Task: estimate the r2SCAN+rVV10 result for PtBiSb (P213).
Answer: atomic volume 24.0 Å^3/atom

Q: What does DFT (r2SCAN) give for intermetallic Sc2Ni2PbBi (P-4m2)?
A: The atomic volume is 20.0 Å^3/atom.

Task: estimate the DFT (r2SCAN) result for the sodium gadolinium oxide Na5GdO4 (Pmmn).
Answer: atomic volume 16.2 Å^3/atom

In the lab, AlH3 (Pnnm) shows a volume of 9.52 Å³/atom (293 K, diffraction).
Task: estimate the DFT (r2SCAN) result for α-AlH3.
Answer: atomic volume 8.3 Å^3/atom

Q: What does DFT (r2SCAN) give for intermetallic Ni4Ga5Sn (P3m1)?
A: The atomic volume is 14.3 Å^3/atom.

Task: estimate the DFT (LDA) result for B33 ZrAl.
Answer: atomic volume 18.8 Å^3/atom

Task: estimate the r2SCAN+rVV10 result for YPdAs (P4/nmm).
Answer: atomic volume 19.5 Å^3/atom

Task: estimate the DFT (r2SCAN) result for the yttrium cadmium selenide Y2CdSe4 (P2/c).
Answer: atomic volume 28.9 Å^3/atom

Q: What does DFT (r2SCAN) give for intermetallic SmPdAu2 (P4/mmm)?
A: The atomic volume is 19.8 Å^3/atom.

Q: What does r2SCAN+rVV10 give for CdCl2-type CdBr2?
A: The atomic volume is 28.8 Å^3/atom.

Task: estimate the DFT (r2SCAN) result for the lanthanum yttrium aluminum oxide LaYAl2O6 (Pmc2_1).
Answer: atomic volume 10.6 Å^3/atom

Q: What does DFT-PBE give for the barium iridium silicide BaIrSi (P4/nmm)?
A: The atomic volume is 28.4 Å^3/atom.

In experiments on Hg2AsCl2 (C2/m), the volume is 25.18 Å³/atom (diffraction).
Task: estimate the r2SCAN+rVV10 result for Hg2AsCl2 (C2/m).
Answer: atomic volume 25.4 Å^3/atom

Q: What does DFT-PBE give for the barium ruthenium silicide BaRuSi (P4/nmm)?
A: The atomic volume is 29.3 Å^3/atom.

Q: What does DFT (r2SCAN) give for intermetallic Sr2Mo2Ni15 (R-3m)?
A: The atomic volume is 13.3 Å^3/atom.

Task: estimate the DFT (r2SCAN) result for the calcium beryllium silicide CaBeSi (I4_1md).
Answer: atomic volume 18.7 Å^3/atom